DFT results

At the SCAN level, monoclinic Bi$_{2}$CdS$_{4}$ in C2/m, #12 shows an enthalpy of formation of -0.44 eV per atom.
At the HSEsol level, cubic Fe$_{2}$MnGa in Fm$\bar{3}$m, #225 shows an enthalpy of formation of -0.04 eV per atom.
At the r²SCAN+D4 level, cubic perovskite KMnF3 in Pm-3m shows an enthalpy of formation of -3.01 eV per atom.
At the r²SCAN+D4 level, α-MoO$_{3}$ shows an enthalpy of formation of -2.07 eV per atom. Experimentally, it has a formation enthalpy of -745.3 kJ/mol (298 K, Kubaschewski thermochemical tables).
According to r²SCAN+D4, monoclinic SbTeI in C2/m, #12 has an enthalpy of formation of -0.26 eV per atom. Experiment gives it a formation enthalpy of -55.9 kJ/mol (at 298 K, by electromotive force measurements).
According to BEEF-vdW, hexagonal Ti$_{3}$SiC$_{2}$ in P6$_{3}$/mmc, #194 has an enthalpy of formation of -0.81 eV per atom.
According to HSE06, orthorhombic ZrI$_{3}$ in Pmmn, #59 has an enthalpy of formation of -1.15 eV per atom. Experimentally, ZrI3 (phase not stated) has a formation enthalpy of -397.48 kJ/mol (298 K).
According to r2SCAN, RbInS2 in C2/c has an enthalpy of formation of -1.18 eV per atom.
At the MS2 level, KYbW2O8 in C2/c shows an enthalpy of formation of -2.49 eV per atom.
At the r2SCAN level, cotunnite-type BaH$_{2}$ shows an enthalpy of formation of -0.62 eV per atom. As measured, it has a formation enthalpy of -40.9 kcal/mol (298 K).
At the r2SCAN level, orthorhombic EuCdGeSe$_{4}$ in Ama2, #40 shows an enthalpy of formation of -1.03 eV per atom.
At the vdW-DF3-opt2 level, tetragonal Hf$_{2}$Au in I4/mmm, #139 shows an enthalpy of formation of -0.46 eV per atom.
At the LAK level, rock-salt EuSe shows an enthalpy of formation of -2.18 eV per atom. As measured, it has a formation enthalpy of -392.4 kJ/mol (rock-salt, 298 K).
According to r2SCAN, cubic Laves phase NbCo$_{2}$ has an enthalpy of formation of -0.07 eV per atom. As measured, it has a formation enthalpy of -0.198 eV/atom (298 K).
At the HSE06 level, cubic LuN in Fm$\bar{3}$m, #225 shows an enthalpy of formation of -1.85 eV per atom. Experiment gives it a formation enthalpy of -72.2 kcal/mol (NaCl type).
At the HSEsol level, hexagonal Zn$_{2}$Mo$_{3}$O$_{8}$ in P6$_{3}$mc, #186 shows an enthalpy of formation of -1.92 eV per atom.
According to MS2, half-Heusler ZrNiSn in F-43m has an enthalpy of formation of -0.69 eV per atom.
According to LDA, C15 CaAl$_{2}$ has an enthalpy of formation of -0.38 eV per atom. Measurements on it find a formation enthalpy of -100 kJ/mol.
At the rVV10 level, KSb in P21/c shows an enthalpy of formation of -0.47 eV per atom. Experiment gives KSb (P21/c) a formation enthalpy of -82.42 kJ/mol (298.15 K, National Bureau of Standards selected value).
At the PBEsol level, β-MnS shows an enthalpy of formation of -0.51 eV per atom. In experiments on MnS (F-43m), the formation enthalpy is -47.6 kcal/mol (β, sphalerite, 298 K).
At the vdW-DF3-opt2 level, Pd2HfIn in Fm-3m shows an enthalpy of formation of -0.70 eV per atom.
At the AM05 level, CsCl-type TiFe shows an enthalpy of formation of -0.44 eV per atom. Experiment gives it a formation enthalpy of -45 kJ/mol (298 K, solution calorimetry in liquid Al).
According to BLYP, L21 Ni$_{2}$HfGa has an enthalpy of formation of -0.48 eV per atom.
According to revPBE+D3, monoclinic YCd$_{4}$O(BO$_{3}$)$_{3}$ in Cm, #8 has an enthalpy of formation of -1.98 eV per atom.